Calculated properties

[G0W0@r²SCAN] MgGa2SiN4 (I-42m, tetragonal): G₀W₀ onset energy for fast impact ionization by hot electrons = 10.3 eV, onset energy of fast impact ionization for holes (G0W0) = 12.4 eV, hot-electron lifetime 15 eV above the conduction band edge (G0W0) = 1.57 fs, one-shot GW band gap adopted for the impact-ionization rate calculation = 4.64 eV
[G0W0@r²SCAN] rock-salt CaTe (Fm-3m): G₀W₀ onset energy for fast impact ionization by hot electrons = 7.2 eV, onset energy of fast impact ionization for holes (G0W0) = 10.0 eV, hot-electron lifetime 15 eV above the conduction band edge (G0W0) = 0.47 fs, one-shot GW band gap adopted for the impact-ionization rate calculation = 3.19 eV; vs measured: optical gap = 4.1 eV